First-principles data

1. WSSe [P-6m2]: PBE+D3(BJ) highest Γ-point phonon frequency of the simulation cell 424.0 cm-1
2. ordered Mg₀.₅Zn₀.₅Se [Pmc2₁], 1 + 1 superlattice: GGA-PBEsol harmonic average of the effective mass of holes over crystal directions 0.378 m0
3. ordered In₀.₅Ga₀.₅S, isolated sheet, two layers, parallel, S over Ga: SCAN (remark: doubtful) electron affinity (EA) 4.2 eV
4. NiPt₂ [Fm3̄m]: RPBE net spin moment 0.6 Bohr magnetons per atom
5. ordered Al₀.₅Ga₀.₅P [P4̄m2], 2 + 2 superlattice: GFN1-xTB (tight binding) Debye temperature Θ_D from the average sound velocity 419.2 K
6. CsCl-type CsBr: AM05 conduction-band effective mass 0.32 m0
7. MnFeW2Si4 [Pmm2], 1 + 1 superlattice: MACE-MPA-0 (machine-learned potential) average volume per atom 13 Å^3/atom
8. HfSn₃Se₄S₄ [R3m], 1 + 1 superlattice: MACE-MPA-0 (machine-learned potential) bulk modulus 32 GPa
9. NbS₂, isolated sheet, two layers, parallel, S over Nb: rVV10 vacuum work function 5.5 eV
10. Ta₂SnSiC₄ [P3m1], 3 + 3 superlattice: GGA-PBE (remark: doubtful: it includes the strain energy of another functional's geometry) enthalpy of formation 0.3 eV per atom
11. SiGeC6 [P-4m2], 1 + 1 superlattice: PBEsol+D3 elastic stiffness coefficient c33 663.5 GPa, elastic stiffness coefficient c44 285.4 GPa, Hill-averaged Poisson ratio 0.162, calculated Vickers hardness (empirical relation) 37.42 GPa, longitudinal wave speed c_L in a polycrystal 11.85 km s⁻¹, transverse acoustic velocity v_T in polycrystalline form 7.531 km s⁻¹
12. LaLuGeI₂, isolated sheet: HSE06 calculated electronic band gap 0.7 eV
13. In₂Al₂SSe₃ [P3m1]: PBE+D3(BJ) D_calc 4.458 g/cm3, average nearest-neighbor distance ⟨d_NN⟩ 2.523 Å, a 3.817 Å, cell length c 16.31 Å, average distance between Al and its 4 nearest neighbours 2.485 Å
14. IrCo₂Pt [C2/m]: SCAN calculated electronic band gap 0.0 eV
15. ordered Zr₀.₅Ti₀.₅Se₂ [P3̄m1], 2 + 2 superlattice: GFN1-xTB (tight binding) (remark: doubtful: it relaxed to a cell whose proportions differ from the given one's by over 8%) average volume per atom 22 Å^3/atom; vs lab value: Zr0.5Ti0.5Se2 (P2/m): volume = 23.13 Å³/atom (diffraction)
16. ordered Zr₀.₅Ti₀.₅N [C2/m]: MACE-MPA-0 (machine-learned potential) average volume per atom 11 Å^3/atom
17. Bi2Se2Te, sheet, two layers, parallel, Se over Bi: PET-OMat-S+D3(BJ) (machine-learned potential) binding energy per unit area between the two layers 0.323 J m⁻²
18. Nb₄CN₂ [I4̄m2]: GGA-PBEsol average volume per atom 12 Å^3/atom
19. M'-YTaO4 [P2/c]: RPBE harmonic average of the effective mass of holes over crystal directions 1.944 m0
20. PbCdSeTe [R3m]: LDA enthalpy of formation -0.4 eV per atom
21. RbO [Immm]: GGA-PBE conduction-band effective mass 0.63 m0
22. In₃PAs₂ [Imm2]: PBE+D3 bulk modulus 55 GPa
23. CsSnClIBr [P4/mmm], 1 + 1 superlattice: GGA-PBE harmonic average of the effective mass of holes over crystal directions 0.059 m0
24. MgPtHgSi [P6₃mc]: PET-OMAD-S (machine-learned potential) average volume per atom 17 Å^3/atom